| Crystal | Symmetry | Method | Remark | Result | experiment |
|---|---|---|---|---|---|
| CeNa<sub>8</sub>O<sub>6</sub> | #148 | HSE06 hybrid DFT | - | calculated direct gap E<sub>g</sub>^dir 4.35 eV; calculated E<sub>g</sub>^SOC 4.26 eV | - |
| Co<sub>2</sub>NaAs<sub>3</sub>O<sub>10</sub> | #2 | HSE06 hybrid DFT | - | calculated direct gap E<sub>g</sub>^dir 3.51 eV | - |
| ScRb<sub>3</sub>Cl<sub>6</sub> | #225 | r²SCAN+rVV10 | - | calculated direct gap E<sub>g</sub>^dir 4.61 eV | - |
| CeNiV2O8 | P-3m1 | HSE06 hybrid DFT | - | calculated direct gap E<sub>g</sub>^dir 3.08 eV | - |
| C<sub>16</sub>H<sub>20</sub>F<sub>12</sub>O<sub>4</sub> | #2 | HSE06 hybrid DFT | - | calculated direct gap E<sub>g</sub>^dir 8.09 eV; calculated E<sub>g</sub>^SOC 8.09 eV | - |
| LiScGa2Cl6 | P21/c | HSE06 hybrid DFT | - | calculated direct gap E<sub>g</sub>^dir 4.15 eV; calculated E<sub>g</sub>^SOC 4.00 eV | - |
| Au<sub>5</sub>Er<sub>2</sub>F<sub>21</sub> | #2 | HSE06 hybrid DFT | 4f levels left out | calculated direct gap E<sub>g</sub>^dir 3.99 eV; calculated E<sub>g</sub>^SOC 3.86 eV; calculated E<sub>g</sub>^dir (with SOC) 3.86 eV | - |
| MnZnTl<sub>2</sub>Br<sub>6</sub> | #79 | HSE06 hybrid DFT | - | calculated direct gap E<sub>g</sub>^dir 3.37 eV; calculated E<sub>g</sub>^SOC 3.32 eV | - |
| KFr<sub>3</sub>Te<sub>2</sub> | #115 | HSE06 hybrid DFT | - | calculated direct gap E<sub>g</sub>^dir 2.23 eV; calculated E<sub>g</sub>^SOC 2.05 eV; calculated E<sub>g</sub>^dir (with SOC) 2.11 eV | - |
| Fr2NaBiI6 | Fm-3m | HSE06 hybrid DFT | - | calculated direct gap E<sub>g</sub>^dir 3.28 eV; calculated E<sub>g</sub>^SOC 2.32 eV; calculated E<sub>g</sub>^dir (with SOC) 2.32 eV | - |
| Rb<sub>5</sub>Te<sub>2</sub>Br<sub>2</sub> | #64 | r²SCAN+rVV10 | - | calculated direct gap E<sub>g</sub>^dir 1.43 eV; calculated E<sub>g</sub>^SOC 0.71 eV | - |
| NbLiCs<sub>2</sub>Se<sub>4</sub> | #70 | HSE06 hybrid DFT | - | calculated direct gap E<sub>g</sub>^dir 2.69 eV; calculated E<sub>g</sub>^SOC 2.68 eV | - |
| VAsO<sub>4</sub> | #52 | r2SCAN meta-GGA | - | calculated direct gap E<sub>g</sub>^dir 1.97 eV | - |
| VPN<sub>3</sub> | #38 | HSE06 hybrid DFT | - | calculated direct gap E<sub>g</sub>^dir 1.12 eV | - |
| Cs<sub>2</sub>Mo<sub>3</sub>O<sub>12</sub>Se | #173 | HSE06 hybrid DFT | - | calculated direct gap E<sub>g</sub>^dir 3.80 eV; calculated E<sub>g</sub>^SOC 3.75 eV | - |
| SnCa<sub>3</sub>I<sub>8</sub> | #166 | HSE06 hybrid DFT | - | calculated direct gap E<sub>g</sub>^dir 2.85 eV; calculated E<sub>g</sub>^SOC 2.50 eV; calculated E<sub>g</sub>^dir (with SOC) 2.61 eV | - |
| NbOF3 | Immm | HSE06 hybrid DFT | - | calculated direct gap E<sub>g</sub>^dir 3.83 eV; calculated E<sub>g</sub>^SOC 3.82 eV | - |
| TlGe<sub>2</sub>Se<sub>4</sub> | #8 | r²SCAN+rVV10 | - | calculated direct gap E<sub>g</sub>^dir 1.38 eV; calculated E<sub>g</sub>^SOC 1.33 eV | - |
| K5NaH6 | C2/m | HSE06 hybrid DFT | - | calculated direct gap E<sub>g</sub>^dir 4.33 eV; calculated E<sub>g</sub>^SOC 4.30 eV | - |
| Ag<sub>2</sub>SrTe<sub>2</sub> | #15 | HSE06 hybrid DFT | - | calculated direct gap E<sub>g</sub>^dir 1.74 eV; calculated E<sub>g</sub>^SOC 1.65 eV; calculated E<sub>g</sub>^dir (with SOC) 1.65 eV | - |
| MnAg<sub>2</sub>Na<sub>2</sub>Cl<sub>6</sub> | #12 | r²SCAN+U+rVV10 | - | calculated direct gap E<sub>g</sub>^dir 3.34 eV | - |
| alpha-tin(II) sulfide | #62 | GW (G0W0@r²SCAN) | - | calculated direct gap E<sub>g</sub>^dir 1.69 eV; renormalisation factor Z at the valence-band maximum 0.77; spectral weight of the quasiparticle peak at the CBM 0.79; calculated E<sub>g</sub>^SOC 1.36 eV; calculated E<sub>g</sub>^dir (with SOC) 1.67 eV | smallest direct gap = 1.3 eV (alpha-SnS, orthorhombic Pnma, single crystal, 300 K, spectroscopic ellipsometry), band gap = 1.1 eV |
| CuBO<sub>2</sub> | #122 | HSE06 hybrid DFT | - | calculated direct gap E<sub>g</sub>^dir 3.10 eV; calculated E<sub>g</sub>^SOC 2.86 eV | - |
| TiSrTeO<sub>6</sub> | #163 | HSE06 hybrid DFT | - | calculated direct gap E<sub>g</sub>^dir 4.51 eV; calculated E<sub>g</sub>^SOC 4.39 eV; calculated E<sub>g</sub>^dir (with SOC) 4.50 eV | - |